When a Vac_{Hf}[0] center (4-fold site) in Hf₂SnSiO₈ (I4̄m2) (24 atoms per supercell) is calculated with GGA-PBE, the theoretical widest DOS gap near the Fermi level EF is 2.684 eV and the theoretical gap between the highest occupied and lowest unoccupied levels is 0.000 eV.
When PdPtSbSn (P3m1) is calculated with RPBE, the D(E) averaged from about 0.2 eV below to about 0.2 eV above EF is 0.442 states/eV per atom and the average vF is 7.106 10⁵ m/s.
We ran PET-OMAD-S (machine-learned potential) on Ba₃Pb₇Ge₂ (C2/m) and found that its bulk modulus B0 is 31 GPa.
We ran r²SCAN on In₂GaAl₂P₅ (112̄0) (R3m) (8.0 Å thick film) and found that its electron affinity χ is 4.00 eV.
When rock-salt TiN (110) (7.4 Å thick film) is calculated with GGA-PBEsol, the average nearest-neighbour interatomic distance is 2.012 Å, the geometric slab thickness excluding atomic radii is 5.879 Å and the shortest interatomic distance is 1.967 Å.
When Na₄IrO₄ (I4/m) is calculated with GGA-PBEsol, the V/N is 13.2 A^3/atom.
We ran GGA-PBEsol on MnFePdNi₅ (P4/mmm) and found that its cell parameter a is 3.580 Å, its unit cell dimension c is 7.075 Å, its mass per unit volume is 9.354 g/cc, its average nearest-neighbour interatomic distance is 2.467 Å and its mean nearest-neighbour (NN) distance of iron for a coordination number of 12 is 2.474 Å.
When an I_{Se} center (site 1 of 2) in Zn₃SSe₂ (P6₃mc) (8.33% I-doped) is calculated with GGA-PBE, the cell parameter a is 4.021 Å, the unit cell dimension c is 19.87 Å, the mean dopant–neighbour distance over the 4 closest atoms is 2.850 Å and the relative change in volume per atom is 3.289 %.
When a Vac_{Mo}[0] center (next to 4 Co and 4 Mo) in Mo₂CoAl (F4̄3m) (32 atoms per supercell) is calculated with GGA-PBE, the D(E) averaged from about 0.4 eV below to about 0.4 eV above EF is 0.996 states/eV per atom.
We ran GGA-PBE on a Te_{Sb}[0] center (next to 2 Se and 4 Te) in Sb₄Se₃Te₃ (P1̄) (30 atoms per supercell) and found that its theoretical gap between the highest occupied and lowest unoccupied levels is 0.000 eV.
We ran GGA-PBEsol on Pb2P2S7 (C2) and found that its V/N is 23.9 A^3/atom.
We ran r²SCAN on ReSTe (F-43m) and found that its theoretical direct gap Eg,dir is 0.770 eV.
When TiPd₂Zn (110) (P4/mmm) (9.1 Å thick film) is calculated with GGA-PBE, the work function is 3.96 eV.
We ran GGA-PBE on zinc-blende AlAs (110) (14.2 Å thick film) and found that its average nearest-neighbour interatomic distance is 2.466 Å, its geometric slab thickness excluding atomic radii is 12.61 Å and its shortest interatomic distance is 2.444 Å.
We ran GGA-PBEsol on TaNb₂CN₂ (Imm2) and found that its V/N is 10.7 A^3/atom.
When MgSb₂O₆ (P4₂/mnm) is calculated with r²SCAN, the cell parameter a is 4.664 Å, the unit cell dimension c is 9.261 Å, the mass per unit volume is 5.998 g/cc, the average nearest-neighbour interatomic distance is 1.991 Å and the shortest interatomic distance is 1.981 Å. As measured, it has a = 4.653, c = 9.238 Å (bystromite (tetragonal), 300 K, powder XRD full-profile refinement) and a density of 5.7 g/cm³ (bystromite).